formula, symmetry, case, lab value, functional, remark, result
Na2MnGeO4, Pc, "neutral Na vacancy (site 1 of 2), 32-atom cell", -, DD-RSH-CAM, doubtful, calculated max. energy gap near EF 2.700 eV
BPSe4, I-4, "neutral H interstitial, 30-atom cell", -, HSE06, doubtful, calculated max. energy gap near EF 0.929 eV
MgCdTe2, R3m, -, -, HISS, -, calculated max. energy gap near EF 2.433 eV; calculated gap between the highest occupied and lowest unoccupied levels 2.433 eV
InGaAlN3, Cc, "Si substituting for N (next to 1 Al, 2 Ga and 1 In), 16.7% Si", -, HSE06, "doubtful: the run may have ended in a false, metastable or unconverged electronic or spin state", calculated max. energy gap near EF 0.500 eV; calculated gap between the highest occupied and lowest unoccupied levels 0.000 eV; total spin magnetic moment of the cell 0.111 μ_B; highest spin magnetic moment among all atomic sites 0.024 μ_B
Ga4P2AsSb, Pm, -, -, HSE06, -, calculated max. energy gap near EF 0.674 eV; calculated gap between the highest occupied and lowest unoccupied levels 0.674 eV
β-ZnP2, P21/c, -, "band gap 1.6 eV (beta, monoclinic, exciton optical spectroscopy)", PBEsol, -, calculated max. energy gap near EF 0.678 eV; calculated gap between the highest occupied and lowest unoccupied levels 0.678 eV
corundum-type In₂S₃, -, -, "In2S3 (beta, tetragonal, I41/amd): band gap 2.0 eV (single crystal, optical absorption)", HSE06, -, calculated max. energy gap near EF 1.469 eV; calculated gap between the highest occupied and lowest unoccupied levels 1.469 eV
tetragonal WO₃, P4̄2₁m, "point defect Ge_W, 1 in 8", undoped WO3 (monoclinic): band gap 2.6 eV (approximate value), HSE06, doubtful, calculated max. energy gap near EF 1.603 eV